DFT results

- C40 VSi2 in P6222, +0.75% shear strain between [11-20] and [1-100]: r2SCAN N(E) within ~0.2 eV of E_F 0.545 states/eV per atom, total energy per atom referenced to zero strain 0.379 meV per atom, τ 1.294 GPa
- SnCuHf in P63mc, +1% [1-100] uniaxial strain: r2SCAN lattice constant a 4.476 Å, length of lattice vector c 6.415 Å, D_calc 10.84 g/cm3, mean NN distance 2.681 Å, distance from tin to the closest atom in its first coordination shell 2.610 Å, maximum first-shell bond length around tin 3.068 Å; vs measured: unstrained SnCuHf (P63mc): a = 4.437, c = 6.387 Å (polycrystal, powder X-ray diffraction)
- Pt4Si3Ge in Pm: TASK N(E) within ~0.2 eV of E_F 0.209 states/eV per atom
- TiBa2S2Te2 in I4/mmm: PBEsol average volume per atom 28.1 Å^3/atom